Crystal	Space group	Method	Volume [Å3/atom]	measured
rubidium bismuth fluoride Rb2BiF7	C2/c, No. 15	r²SCAN	16.6	-
Ca3Ir2Ga3	Pnma	r²SCAN	21.7	-
Cr4AlB6 MAB phase	-	r²SCAN	8.5	-
intermetallic VCr	Pm-3m, No. 221	r²SCAN	12.8	-
intermetallic CoNiGa2	Cmcm, No. 63	r²SCAN	11.9	-
Na5VCl8	Cmmm	r2SCAN+U+rVV10	23.8	-
C15H16O2S2	P-1, No. 2	r2SCAN+rVV10	9.5	-
MoIr	P4/mmm	r²SCAN	14.8	MoIr (Pmma): volume = 14.64 Å³/atom (diffraction)
lithium thallium zinc bromide LiTlZn2Br6	C2/c, No. 15	r2SCAN+rVV10	30.5	-
radium calcium uranium oxide Ra2CaUO6	C2/m, No. 12	r²SCAN	16.9	-
intermetallic FeNi2Pt	I4/mmm, No. 139	r²SCAN	12.2	-
Ta2Nb5Mo4	C2/m	r²SCAN	17.0	-
rubidium rhodium oxide Rb4RhO4	I4/m, No. 87	r²SCAN	23.6	-
lanthanum gallium fluoride LaGaF	R-3m, No. 166	r²SCAN	20.5	-
intermetallic Y4RuRh	I41/amd, No. 141	r²SCAN	25.8	-
La6InSe5	C2/m	r2SCAN+rVV10	29.4	-
CsAsBrF3	P-1, No. 2	r²SCAN	24.5	-
Sc4PdAl3	P4/mmm	r²SCAN	18.9	-
intermetallic Zr4CoCu	P4/mcc, No. 124	r²SCAN	18.7	-
Tl3Ca2USe6	C2/m	r2SCAN+rVV10	28.9	-
intermetallic Y6MgZn2	Immm, No. 71	r²SCAN	27.9	-
intermetallic Mg4In10Ga	I4/m, No. 87	r²SCAN	26.2	-
Rb2NpI5Cl	I4mm, No. 107	r2SCAN+rVV10	42.5	-
Y2Ni4GeAs3	P-4m2	r²SCAN	15.8	-